First-principles data

LDA gives orthorhombic Si8CGe7 (space group Amm2) (ε_[100] = -2%, uniaxial) a computed band gap Eg of 0.00 eV.
HSE06 predicts that Na2CeYSe4 (space group C2/m) has a computed band gap Eg of 2.73 eV.
PBEsol predicts that Y2ScAlO6 (space group P4/mmm) has a computed band gap Eg of 2.31 eV.
r²SCAN gives GeSiO4 (space group P63mc) a computed band gap Eg of 5.07 eV.
HSE06@PBE predicts that orthorhombic SnGeO4 (space group Cmmm) ((001) in-plane biaxial strain of -0.75%) has a computed band gap Eg of 2.85 eV.
HSE06 gives tetragonal lead zirconate titanate 50/50 (space group P4/mmm) a computed band gap Eg of 2.88 eV.
PBE0@PBE predicts that monoclinic PbGeSiN4 (space group Pm) has a computed band gap Eg of 2.27 eV.
HSE06 predicts that rhombohedral diantimony tritelluride (space group R-3m) ((0001) in-plane biaxial strain of -2%) has a computed band gap Eg of 0.00 eV. When unstrained Sb2Te3 (tetradymite, R-3m) is measured, the band gap is 0.3 eV (298 K).
PBE predicts that orthorhombic InGaTeSe (space group Ima2) has a computed band gap Eg of 0.00 eV.
HSE06@PBE gives SnC (space group P63mc) a computed band gap Eg of 1.58 eV.
LDA gives orthorhombic LuAlZrO5 (space group Amm2) (under an applied pressure of 6 GPa) a computed band gap Eg of 3.44 eV.
r²SCAN gives rhombohedral YTlO3 (space group R32) a computed band gap Eg of 1.52 eV.
PBEsol predicts that CuAu-ordered AlGaAs2 (space group P-4m2) (+3% biaxial strain in the (110) plane) has a computed band gap Eg of 0.62 eV.
HSE06 predicts that tetragonal PbTiO2S (space group P4mm) has a computed band gap Eg of 1.89 eV.
PBE+D3 gives In6Te2Se3S (space group Cm) (-4.5% biaxial strain in the (010) plane, other dimensions held) a computed band gap Eg of 0.37 eV.
LDA gives CoNi2Si6 (space group I4/mmm) (-1% biaxial strain in the (110) plane) a computed band gap Eg of 0.00 eV.
GFN1-xTB (tight binding) gives titanium(IV) oxide-B (ε_[010] = +2%, uniaxial) a computed band gap Eg of 2.06 eV. In experiments on TiO2 (TiO2 (B), C2/m), the band gap is 3.0 eV (n-type).
LDA gives trigonal Cd8S7Se (space group P3m1) a computed band gap Eg of 0.62 eV.
PBEsol gives tetragonal BaPbZr2O6 (space group I4mm) ((001) in-plane biaxial strain of -1.6%) a computed band gap Eg of 3.26 eV.
RPBE predicts that monoclinic CsK4 (space group C2/m) (cell parameters taken from CsRb4) has a computed band gap Eg of 0.00 eV.
optB88-vdW predicts that trigonal WMoS2Se2 (space group P3m1) has a computed band gap Eg of 0.72 eV. Experiment gives WMoS2Se2 (alloy, P63/mmc) an optical gap of 1.74 eV (nanostructure, UV-Vis absorbance).
PBEsol gives rhombohedral yttrium(III) fluoride (space group R-3c) a computed band gap Eg of 7.33 eV.
HSE06@PBE predicts that monoclinic W3MoS2Se6 (space group Pm) (+4.5% [010] uniaxial strain, lateral dimensions fixed) has a computed band gap Eg of 1.19 eV.
HSE06 predicts that Pb3S2Se (space group P-3m1) (-2% biaxial strain in the (0001) plane) has a computed band gap Eg of 0.33 eV.
PBEsol gives tetragonal Sr2SnTiO6 (space group P4/mmm) a computed band gap Eg of 1.93 eV.
HSE06 gives orthorhombic scandium orthotantalate (space group Cmmm) a computed band gap Eg of 3.73 eV.
r²SCAN predicts that monoclinic PbSi5Ge4C2 (space group Cm) (+1.5% (001) biaxial strain, out-of-plane dimension fixed) has a computed band gap Eg of 0.00 eV.
PBE gives gold a computed band gap Eg of 0.00 eV. When it is measured, the band gap is 0 eV (a metal, no gap).
HSE06@PBE predicts that tetragonal LuNaSSe (space group I41md) has a computed band gap Eg of 2.91 eV.
HSE06@PBE predicts that KBiZr2O6 (space group P4/mmm) has a computed band gap Eg of 3.55 eV.
PBE predicts that hexagonal TiZrN2 (space group P-6m2) ((10-10) in-plane biaxial strain of +1%) has a computed band gap Eg of 0.00 eV.
PBEsol+D3(BJ) gives trigonal In2SSe2 (space group P-3m1) ((0001) in-plane biaxial strain of +2%) (remark: doubtful: the gap is so narrow that the bands may be crossed or inverted) a computed band gap Eg of 0.08 eV.